Simulation summary

When a (001) slab of O<sub>4</sub>TiW [P2/c, monoclinic] (7.3-Å-thick slab) is calculated with DFT-PBE, the E<sub>vac</sub> − E<sub>F</sub> is 4.46 eV.
When C<sub>i</sub><sup>0</sup> in C<sub>3</sub>NbTaV [P3m1, trigonal] (calculated in a cell of 24 atoms) is calculated with DFT (LDA), the near-Fermi-level density of states (DOS, window half-width ≈ 0.4 eV) is 0.411 states/eV per atom.
We ran DFT (LDA) on MnBi2Te4 [R-3m] and found that its calculated electronic band gap is 0.30 eV. When it is measured, the band gap is 0.17 eV (single crystal, 30 K, infrared interband onset).
We ran DFT-PBEsol on PbMoO4 [C2/c] and found that its unit-cell parameter a is 7.678 angstrom, its lattice parameter b is 11.96 angstrom and its c-axis lattice parameter is 5.429 angstrom.
We ran DFT-r2SCAN on Au<sub>Co</sub> in CoNi [P-6m2, hexagonal] (site fraction 1/18) and found that its near-Fermi-level density of states (DOS, window half-width ≈ 0.4 eV) is 0.978 states/eV per atom, its spin polarization ratio near the Fermi energy is -69.86 %, its total spin magnetic moment of the cell is 42.98 Bohr magnetons and its maximum atom-resolved spin moment is 1.889 Bohr magnetons.
When V<sub>C</sub><sup>0</sup> (next to 3 Ta and 3 Zr) in C<sub>3</sub>Ta<sub>2</sub>Zr [P-3m1, trigonal] (24-atom supercell, referenced to the pure elements) is calculated with DFT-r2SCAN (remark: doubtful: it includes the strain energy of another functional's geometry), the formation enthalpy is 1.35 eV.
When a (001) slab of Si<sub>6</sub>Ti<sub>2</sub>W [C222, orthorhombic] (12.9-Å-thick slab) is calculated with PET-MAD-S 1.6 (machine-learned potential), the surface energy σ is 1.83 J m-2.
When CoNi<sub>3</sub>O<sub>6</sub> [R3, rhombohedral] is calculated with SevenNet-l3i5 (machine-learned potential), the bulk elastic modulus is 183 GPa.
We ran DFT (LDA) on aluminum monoxycarbide [P-6m2, hexagonal] and found that its calculated electronic band gap is 1.84 eV.
When a (001) slab of hafnium titanate [P-42<sub>1</sub>m, tetragonal] (12.3-Å-thick slab) is calculated with DFT-PBE, the calculated E<sub>g</sub> (direct) is 2.571 eV.
When face-centered cubic platinum is calculated with PW91 (remark: doubtful), the near-Fermi-level density of states (DOS, window half-width ≈ 0.4 eV) is 1.503 states/eV per atom.
We ran DFT (LDA) on a (11-20) slab of C<sub>2</sub>HfSi [R3m, rhombohedral] (9.9-Å-thick slab) and found that its CBM depth below vacuum is 3.30 eV.
When Ga<sub>Zn</sub> in Al<sub>5</sub>Zn<sub>2</sub> [C2/m, monoclinic] (site fraction 1/10) is calculated with DFT-PBE (remark: doubtful), the near-Fermi-level density of states (DOS, window half-width ≈ 0.4 eV) is 0.361 states/eV per atom.
When a (10-10) slab of WZ indium phosphide (10.8-Å-thick slab) is calculated with HSE06@PBE, the CBM depth below vacuum is 3.84 eV. In experiments on InP (zincblende, F-43m), the electron affinity is 4.38 eV.
We ran MACE-MPA-0 (machine-learned potential) on Cd<sub>2</sub>HgS<sub>5</sub>Zn<sub>2</sub> [R3m, rhombohedral] (remark: without LO-TO splitting) and found that its highest-frequency Γ mode without LO–TO splitting is 306 cm^-1.
We ran PET-OMAD-S (machine-learned potential) on a (110) slab of BaLi<sub>4</sub>N<sub>2</sub> [I4<sub>1</sub>/amd, tetragonal] (6.8-Å-thick slab) and found that its surface energy σ is 1.04 J m-2.
We ran DFT-r2SCAN on CdIn<sub>4</sub>MgO<sub>8</sub> [F-43m, cubic] and found that its Hill shear modulus is 54.70 GPa, its aggregate Young's modulus Y (VRH) is 146.0 GPa, its Γ-point frequency of the computational cell's topmost phonon branch is 627.2 cm^-1, its ΔH<sub>mix</sub> relative to CdIn<sub>2</sub>O<sub>4</sub> (Fd-3m) and MgIn<sub>2</sub>O<sub>4</sub> (Fd-3m) is 9.443 meV atom⁻¹, its Hill-averaged Poisson ratio is 0.335 and its longitudinal wave speed c<sub>L</sub> in a polycrystal is 5.853 km/s.
We ran DFT-PBE on a (110) film of Ni2HgSi (about 8 Å thick (on the ordered crystal's own axes), with Mg for the outermost Hg) and found that its E<sub>vac</sub> − E<sub>F</sub> is 4.15 eV.
When the (100) surface of Sc5AlN6 [C2/m] (6.7 Å film) is calculated with DFT (LDA) (remark: doubtful: it includes the strain energy of another functional's geometry), the surface energy σ is 1.45 J m-2.
When a (111) slab of palladium [Fm-3m, cubic] (11.4-Å-thick slab) is calculated with DFT-PBEsol, the E<sub>vac</sub> − E<sub>F</sub> is 5.35 eV. When it is measured, the work function is 5.9 eV ((111) face).
We ran DFT-PBEsol on a (010) slab of Al<sub>2</sub>Ba<sub>3</sub>Si<sub>2</sub> [Immm, orthorhombic] (7.5-Å-thick slab) and found that its near-Fermi-level density of states (DOS, window half-width ≈ 0.2 eV) is 0.760 states/eV per atom.
We ran PBE+D3(BJ) on a 2D form of Sb<sub>2</sub>SeTe<sub>2</sub> [R3m, rhombohedral] (1L) and found that its reciprocal of the direction-averaged inverse hole effective mass is 0.299 m0.
We ran HSE06@PBE on a 2D form of Mo<sub>3</sub>S<sub>4</sub>Se<sub>2</sub> [Cm, monoclinic] (1L) and found that its calculated electronic band gap is 2.26 eV.
We ran DFT (LDA) on a (100) slab of CaGe<sub>2</sub>Zn<sub>2</sub> [P4/nmm, tetragonal] (4.2-Å-thick slab) and found that its near-Fermi-level density of states (DOS, window half-width ≈ 0.2 eV) is 0.394 states/eV per atom.